Calculated properties

1. GaSb (gallium(III) antimonide): PET-OMAD-S (machine-learned potential) atomic volume 29 Å³/atom
2. H2CoO2 [P-3m1]: rev-vdW-DF2 atomic volume 8 Å³/atom
3. CsCl-type nickel monoaluminide: EAM (force field) atomic volume 13 Å³/atom [experiment: volume = 11.96 Å³/atom (diffraction)]
4. ordered Sn0.5Ge0.5 [F-43m]: GGA-PBEsol atomic volume 29 Å³/atom
5. PtCoNi2Al4 [P4mm]: SevenNet-l3i5 (machine-learned potential) atomic volume 13 Å³/atom
6. Ba2CaHfZr2O9 [Amm2]: GGA-PBE atomic volume 15 Å³/atom
7. Ti3Ta2Ru5 [P2/m]: MACE-MPA-0 (machine-learned potential) atomic volume 15 Å³/atom
8. AuInSn [R-3m]: SevenNet-l3i5 (machine-learned potential) atomic volume 26 Å³/atom